DFT results

| crystal | space group | case | functional | result | experiment |
|---|---|---|---|---|---|
| BaCl2F7 | P1 | (100) surface | r2SCAN | surface energy per unit area 0.21 J/m^2 | - |
| Ti₅Fe₂GaC₅ | #123 | - | PBEsol | shear modulus 144 GPa; elastic modulus 357 GPa | - |
| TiGe | #62 | - | r2SCAN | formation enthalpy -0.63 eV per atom | - |
| RuSiO₅ | #1 | - | r2SCAN+rVV10 | calculated direct gap Eg^dir 0.47 eV | - |
| AgGaTe2 | I-42d | - | r2SCAN | cell volume per atom 30.7 Å^3/atom | volume = 29.51 Å³/atom (diffraction) |
| YMn₄C₃ | #123 | - | r2SCAN | ρ_calc 6.51 g/cm3; E_coh per atom 5.01 eV per atom; D(EF) 0.397 per eV per atom | - |
| Mn₃Ir₅ | #65 | - | r2SCAN | calculated band gap Eg 0.00 eV | - |
| Ag₄P₃ | #12 | spin polarization neglected | r2SCAN+rVV10 | calculated band gap Eg 0.00 eV | - |
| Mn3PdGa8 | P4/mmm | (101) surface | r2SCAN | surface energy per unit area 1.14 J/m^2 | - |
| AgGaI4 | I-4 | - | derived from r2SCAN and from the RPA on the volume (on r2SCAN's orbitals) | relative shrinkage in the random-phase approximation (RPA) 7.1 % | - |
| Mg₂PdO₄ | #74 | - | r2SCAN | shear modulus 64 GPa; elastic modulus 168 GPa | - |
| YZr₂Se | #129 | - | r2SCAN | ρ_calc 6.00 g/cm3; energy relative to competing phases 106 meV/atom; E_coh per atom 5.41 eV per atom; D(EF) 0.82 per eV per atom | - |
| CaMnBeP₂ | #14 | - | r2SCAN | formation enthalpy -0.90 eV per atom | - |
| MgInSi | #139 | - | r2SCAN | formation enthalpy 0.09 eV per atom | - |
| Ti6CrFe5N2 | R-3m | - | r2SCAN | formation enthalpy -0.68 eV per atom | - |
| V₃Sb₂ | #11 | - | r2SCAN+rVV10 | cell volume per atom 18.1 Å^3/atom | - |